DFT results

CsCl-type CuZr; GGA-PBEsol; unit-cell parameter a 3.225 Å; density ρ 7.663 g/cm^3; mean nearest-neighbour distance 2.793 Å; minimum first-shell distance around Cu 2.793 Å; maximum first-shell bond length around copper 2.793 Å; vs experiment: a = 3.262 Å (experimental value quoted from Pearson's handbook); CuZr (amorphous): density = 7.404 g/cm³
AuCuSn2 [P-3m1], +0.75% uniaxial strain along [1-100]; GGA-PBE; unit-cell parameter a 4.321 Å; lattice constant c 5.344 Å; density ρ 9.632 g/cm^3; mean nearest-neighbour distance 2.719 Å; minimum first-shell distance around Sn 2.767 Å; maximum first-shell bond length around tin 2.883 Å; vs experiment: unstrained AuCuSn2 (P-3m1): a = 4.26, c = 5.269 Å (single crystal, X-ray diffraction)
CoAgCu3 [Imm2], -1.5% [010] uniaxial strain; GGA-PBE; unit-cell parameter a 2.658 Å; lattice parameter b 3.607 Å; lattice constant c 13.55 Å; density ρ 9.133 g/cm^3; mean nearest-neighbour distance 2.551 Å; minimum first-shell distance around Ag 2.658 Å
W2Mo2SSe7 [P3m1]; PBE+D3(BJ); unit-cell parameter a 3.262 Å; lattice constant c 25.36 Å; density ρ 8.130 g/cm^3; mean nearest-neighbour distance 2.511 Å; minimum first-shell distance around W 2.423 Å; maximum first-shell bond length around tungsten 2.540 Å